First-principles data

hexagonal Cd2MnS3 (P63mc) by PBEsol+U+SOC (remark: not the ground state) => net spin moment 0.83 μB/atom
BN (Fmm2), at 2 GPa by rev-vdW-DF2 (remark: without LO-TO splitting) => highest Γ-point phonon frequency 1352 cm-1 [measured: BN (hexagonal, AA' stacking, P63/mmc) at ambient pressure: highest zone-centre phonon = 1366 cm⁻¹ (Raman spectroscopy)]
orthorhombic La2OS2 (Ibam) by TM => formation enthalpy -2.80 eV atom⁻¹
orthorhombic MgSe2 (Pnnm), constrained to the MgTe2 lattice by DFT-PBEsol => computed direct band gap 0.781 eV
orthorhombic Cs2CdSe2 (Ibam) by r²SCAN+D3(BJ)-ATM => cell volume per atom 38.3 Å³ per atom
FeAu7 (Fm-3m) by r²SCAN+rVV10 (remark: not the ground state) => computed energy gap 0.00 eV
hexagonal YPd2Al (P63/mmc), at 12 gigapascals by DFT-r2SCAN => ΔV/V0 -8.386 %
Ti5Ru (Cmmm), +1% uniaxial strain along [100] by DFT-r2SCAN => computed energy gap 0.00 eV
cubic double perovskite Ba2ZnWO6 by PET-OMAD-S (machine-learned potential) (remark: without LO-TO splitting) => highest Γ-point phonon frequency 803 cm-1 [measured: highest zone-centre phonon = 822 cm⁻¹ (powder, Raman)]
Ga3B2As4Sb (Cm) by DFT-PBEsol => N(E) within ~0.2 eV of EF 0.046 states/eV per atom
orthorhombic SrAlGaS2Se2 (Ama2) by PBEsol+D3(BJ) => effective mass of electrons 0.52 m0
tetragonal TaPd2In (P4/mmm) by OFR2 => formation enthalpy -0.36 eV atom⁻¹